Computed values

When Fe3GaSi2 (P6/mmm) is calculated with DFT-r2SCAN, the N(E) within ~0.4 eV of E_F is 0.428 states/eV per atom, the spin polarisation of the electronic states near the Fermi level is -23.28 % and the maximum local spin moment is 1.923 μB. When TaRh2 (I41/amd) is calculated with optB86b-vdW, the N(E) within ~0.4 eV of E_F is 0.591 states/eV per atom. We ran DFT-r2SCAN on a neutral Zn interstitial in MgLa2Zn3Al4 (P-4m2) (30-atom cell) and found that its N(E) within ~0.4 eV of E_F is 0.283 states/eV per atom. When Re at the Pt position in PtCoO2 delafossite (1/7 substitution) is calculated with r2SCAN+rVV10, the N(E) within ~0.4 eV of E_F is 0.238 states/eV per atom, the spin polarisation of the electronic states near the Fermi level is -7.80 %, the total spin moment per cell is 2.249 μB and the maximum local spin moment is 1.190 μB. We ran DFT-PBEsol on Ru at the Mn position in G-phase MnAl12 (1/4 substitution) and found that its N(E) within ~0.4 eV of E_F is 0.295 states/eV per atom. We ran DFT (LDA) on Pd substituting for Pt in Ca2Pt3Sn (R-3m) (1 in 12) and found that its N(E) within ~0.4 eV of E_F is 0.443 states/eV per atom. When YPd5Ga (P4/mmm) is calculated with LDA (VWN), the N(E) within ~0.4 eV of E_F is 0.465 states/eV per atom. When Fe substituting for Mo in A15 Mo3Al (Pm-3n) (16.7% Fe) is calculated with LAK, the N(E) within ~0.4 eV of E_F is 0.616 states/eV per atom. When URhSn (P-62m) is measured, the ordered moment is 2.1 μB (for U, neutron scattering). We ran HISS on URhSn (P-62m) and found that its N(E) within ~0.4 eV of E_F is 0.244 states/eV per atom, its spin polarisation of the electronic states near the Fermi level is 26.32 % and its maximum local spin moment is 1.989 μB. When TiRh2 (Pnma) is calculated with optB86b-vdW, the N(E) within ~0.4 eV of E_F is 0.614 states/eV per atom. When a substitutional Pd dopant in body-centered cubic Mo (1/32 substitution) is calculated with DFT-HSE06 (remark: doubtful), the N(E) within ~0.4 eV of E_F is 0.505 states/eV per atom. We ran DFT-PBEsol on Cu2GeSTeSe (P1) and found that its N(E) within ~0.4 eV of E_F is 0.285 states/eV per atom and its mixing enthalpy with respect to Imm2 Cu2GeSSe2 and Imm2 Cu2GeSTe2 is 7.738 meV per atom. We ran DFT-r2SCAN on CaY2GaO (P4/mmm) and found that its N(E) within ~0.4 eV of E_F is 0.410 states/eV per atom, its Hill-averaged shear modulus G_H is 57.85 GPa, its modulus of elasticity (Hill average) is 139.9 GPa, its C11 is 170.7 GPa, its C12 is 45.61 GPa and its C13 is 36.13 GPa. We ran DFT-r2SCAN on AgCu7 (Cmmm) and found that its N(E) within ~0.4 eV of E_F is 0.281 states/eV per atom. We ran SCAN+rVV10 on a neutral vanadium-site vacancy in VOs (Pm-3m) (periodic cell with 32 atoms) and found that its N(E) within ~0.4 eV of E_F is 0.990 states/eV per atom. When Ag at the In position in AuCu4In (F-43m) (1/4 substitution) is calculated with WC, the N(E) within ~0.4 eV of E_F is 0.330 states/eV per atom. When Sn substituting for Ga in Y3Pd4Ga4 (C2/m) (1 in 12) is calculated with DFT-PBEsol, the N(E) within ~0.4 eV of E_F is 0.552 states/eV per atom. When ordered Sc3.5Ga1.5N (Cmmm) is calculated with DFT (LDA), the N(E) within ~0.4 eV of E_F is 0.511 states/eV per atom. When Li at the Pd position in Co2PdNi2 (R3m) (25% Li-doped) is calculated with DFT-r2SCAN, the N(E) within ~0.4 eV of E_F is 0.949 states/eV per atom, the spin polarisation of the electronic states near the Fermi level is -71.46 %, the total spin moment per cell is 20.97 μB and the maximum local spin moment is 1.954 μB. Experiment gives Mn3Si (Fm-3m) an ordered moment of 0.19 μB (single crystal, for Mn, single-crystal neutron diffraction). When Mn3Si (Fm-3m) is calculated with AM05 (remark: doubtful), the N(E) within ~0.4 eV of E_F is 0.986 states/eV per atom, the spin polarisation of the electronic states near the Fermi level is 64.17 % and the maximum local spin moment is 2.222 μB. We ran v2-sregTM on Pt5S5Se3Te2 (P3m1) and found that its N(E) within ~0.4 eV of E_F is 0.264 states/eV per atom. We ran vdW-DF-C09 on MgZr4Se8 (C2/m) and found that its N(E) within ~0.4 eV of E_F is 0.415 states/eV per atom. We ran MS-B86bl on P at the C position in Cr2C (R-3m) (8.33% P-doped) and found that its N(E) within ~0.4 eV of E_F is 0.852 states/eV per atom. We ran DFT-r2SCAN on Mg14InGa (P4/mmm) (remark: doubtful) and found that its N(E) within ~0.4 eV of E_F is 0.347 states/eV per atom. When W at the Mo position (site 2 of 6) in Nb2Mo6C3N5 (P3m1) (5.56% W-doped) is calculated with DFT-r2SCAN, the N(E) within ~0.4 eV of E_F is 0.322 states/eV per atom. When Pd at the Zr position (8-fold site) in Mn5Si3-type Zr5Si3 (P63/mcm) (1/20 substitution) is calculated with DFT-r2SCAN, the N(E) within ~0.4 eV of E_F is 0.535 states/eV per atom. When La2Co4Ge3As (P4mm) is calculated with DFT-PBEsol, the N(E) within ~0.4 eV of E_F is 0.791 states/eV per atom, the spin polarisation of the electronic states near the Fermi level is 15.10 % and the maximum local spin moment is 0.637 μB. When neutral O at an interstitial site in Zr5TiN6 (P-3m1) (periodic cell with 36 atoms) is calculated with DFT-r2SCAN, the N(E) within ~0.4 eV of E_F is 0.309 states/eV per atom. When Mo2Ru5Co (P4/mmm) is calculated with DFT-r2SCAN, the N(E) within ~0.4 eV of E_F is 0.921 states/eV per atom. When a neutral Au-site vacancy (site 3 of 3) in Au8Al (C2/m) (periodic cell with 27 atoms) is calculated with DFT-PBEsol, the N(E) within ~0.4 eV of E_F is 0.317 states/eV per atom. We ran DFT-r2SCAN on a neutral Se-on-Sn antisite defect (next to 5 S and 1 Se) in W2Sn2S7Se (Cm) (periodic cell with 36 atoms) and found that its N(E) within ~0.4 eV of E_F is 0.270 states/eV per atom. We ran DFT-HSE06 on a neutral Pd-on-Zn antisite defect in TiPdZnAl (F-43m) (periodic cell with 32 atoms) and found that its N(E) within ~0.4 eV of E_F is 0.316 states/eV per atom.